DFT results

1. BiBO3 (P21/c): r2SCANh theoretical least direct gap 4.44 eV, theoretical band gap with spin-orbit coupling 4.01 eV, density 6.80 g/cm³, energy above competing phases 0 meV/atom
2. Ge₄Se₉ (Pca2₁): HSE06 theoretical least direct gap 2.32 eV
3. orthorhombic ZnSnN2 (Pna21): HSE06 theoretical least direct gap 1.41 eV, density 6.55 g/cm³, energy above competing phases 26 meV/atom
4. Y₃In₂Ga₃O₁₂ (Ia3̄d): HSE06 theoretical least direct gap 4.57 eV, density 5.99 g/cm³, energy above competing phases -9 meV/atom [lab value: Y3In2Ga3O12 (Ia-3d): band gap = 4.96 eV (powder, Cr3+-doped phosphor host)]
5. argutite (germanium dioxide): r2SCAN theoretical least direct gap 2.51 eV [lab value: band gap = 4.68 eV (rutile)]
6. Y₂IrO₆ (P2₁/c): HSE06 theoretical least direct gap 1.85 eV
7. silver gallium telluride (I4̄2d): HSE06 theoretical least direct gap 1.25 eV [lab value: band gap = 1.32 eV (chalcopyrite, direct)]
8. KSrBAs₂O₈ (Cc): HSE06 theoretical least direct gap 6.03 eV, theoretical band gap with spin-orbit coupling 6.03 eV
9. SrCa₂Lu₆O₁₂ (P6̄): HSE06 theoretical least direct gap 4.65 eV
10. ordered ZnSnSb₁.₅P₀.₅ (C2): HSE06 theoretical least direct gap 0.57 eV
11. Ba2In2O5 (Ima2): HSE06 theoretical least direct gap 2.29 eV, density 6.36 g/cm³, energy above competing phases -6 meV/atom [lab value: optical gap = 2.94 eV (at an unstated temperature, by diffuse reflectance spectroscopy, on a polycrystal)]
12. CdI2-type SiS2 (P-3m1): HSE06 theoretical least direct gap 2.85 eV